MACE-MPA-0 (machine-learned potential) run on W2NiPt in Cmcm finished: volume = 14.5 Å³ per atom
r2SCAN+D3(BJ) run on C8H8O2Te2 in P-1, +0.5% biaxial strain in the (001) plane finished: volume = 11.6 Å³ per atom
PET-OMat-S (machine-learned potential) run on Li₂CoCrO₄ in C2/m, +1.5% [001] uniaxial strain finished: volume = 8.7 Å³ per atom
optPBE-vdW run on W3Se4STe in Cm, at 2 GPa finished: volume = 21.1 Å³ per atom
HSE06 run on BeZn₅S₄Te₂ in R3 finished: volume = 21.6 Å³ per atom
PET-OMAD-S (machine-learned potential) run on ordered SnCdSe₀.₅Te₁.₅ in I4/mmm finished: volume = 27.6 Å³ per atom
r2SCAN run on BaCaMnZn2As2O2 in I4mm finished: volume = 18.0 Å³ per atom
PBEsol run on Fe2ZnAl in I4/mmm, spins ferromagnetic finished: volume = 12.1 Å³ per atom
r2SCAN run on CaZn7O12 in Im-3 finished: volume = 10.3 Å³ per atom
PBEsol run on RuZn in Pm-3m finished: volume = 13.2 Å³ per atom
PBEsol run on SrNbNO2 in I4/mcm finished: volume = 12.8 Å³ per atom
PBEsol run on Y₂MnZrS₆ in R3, -0.8% biaxial strain parallel to (101̄0) finished: volume = 21.8 Å³ per atom
PET-MAD-S 1.6 (machine-learned potential) run on Ta8Hg in I4/mmm, +2.4% uniaxial strain along [110] finished: volume = 18.4 Å³ per atom
r2SCAN run on Mg₃P₂O₈ in Cmce, -1% biaxial strain parallel to (001) finished: volume = 9.6 Å³ per atom; vs observed: unstrained Mg3P2O8 (P21/c): volume = 12.24 Å³/atom (296 K, diffraction)
PBEsol run on rock-salt NaCl in Fm-3m, +1.5% biaxial strain in the (110) plane finished: volume = 22.5 Å³ per atom; vs observed: unstrained NaCl (Fm-3m): volume = 21.99 Å³/atom (293 K, diffraction)
GAM run on Ti2BiSb3 in Fmm2 finished: volume = 22.0 Å³ per atom
PBEsol run on MnAu6Ag2 in C2/m, -2.4% biaxial strain in the (100) plane finished: volume = 16.4 Å³ per atom
PET-MAD-S 1.6 (machine-learned potential) run on TiW₄ in I4/m finished: volume = 16.0 Å³ per atom
r2SCAN+rVV10 run on PtMo₂Se₂Te₄ in P6̄m2 finished: volume = 25.4 Å³ per atom
PBEsol+D3(BJ) run on ordered Ga₀.₅Al₀.₅P₀.₂₅As₀.₇₅ in P3m1 finished: volume = 21.8 Å³ per atom
HSE06 run on MoCr₄Zn in F4̄3m finished: volume = 12.4 Å³ per atom
PBEsol run on GaIn3AlN5 in R3m, -2.25% uniaxial strain along [11-20] finished: volume = 13.5 Å³ per atom
PBEsol run on Si₃C₂ in I4̄m2 finished: volume = 11.6 Å³ per atom
PBEsol run on FeCoNi in Pnma finished: volume = 10.6 Å³ per atom
r2SCAN+rVV10 run on VMo₂Se₆ in P3̄1m finished: volume = 20.4 Å³ per atom
PBEsol run on Sc₃Pt₂Ga in Immm, -1% biaxial strain parallel to (010) finished: volume = 18.1 Å³ per atom
MACE-MPA-0 (machine-learned potential) run on CaCuO2 in Cmmm, at 16 GPa finished: volume = 10.8 Å³ per atom
PBEsol run on AgCuNiSn in Pmmm finished: volume = 14.7 Å³ per atom
PBEsol run on Rb₄AgH₅ in R3̄m finished: volume = 20.9 Å³ per atom
PET-OMat-S (machine-learned potential) run on CuZnAs in P63mc finished: volume = 18.5 Å³ per atom
PET-OMat-S (machine-learned potential) run on Si₃GeSn₂ in P3m1, -1% biaxial strain parallel to (0001) finished: volume = 25.4 Å³ per atom
CHGNet 0.3.0 (machine-learned potential) run on Na₃Mn₂BiO₆ in C2/m finished: volume = 12.8 Å³ per atom